Calculated properties

[HSE06] MgMoO4 (Cmcm): calculated band gap = 5.4 eV [experiment: MgMoO4 (C2/m): band gap = 4.97 eV (single crystal, optical absorption edge)]
[LDA] BaZrO3 (I4/mcm, No. 140): calculated band gap = 3.1 eV [experiment: BaZrO3 (cubic perovskite, Pm-3m): band gap = 5.33 eV]
[TM] Ti2Pt2SnSi (P-4m2): calculated band gap = 0.9 eV
[HSE06] ordered Cs0.5Rb0.5Te (Pmc21, No. 26): calculated band gap = 1.7 eV
[HSE06] LiTiRhPb (F-43m), -0.5% uniaxial strain along [001]: calculated band gap = 1.4 eV
[r2SCAN] CsInSe2 (I-4m2, No. 119), on the lattice of CsInTe2: calculated band gap = 0.8 eV [experiment: unstrained CsInSe2 (phase not stated): band gap = 2.81 eV]
[r²SCAN+rVV10] 2H-WSe2: calculated band gap = 1.1 eV [experiment: band gap = 1.2 eV (2H)]
[HSE06] PtAl3 (Pm-3m, No. 221): calculated band gap = 0.0 eV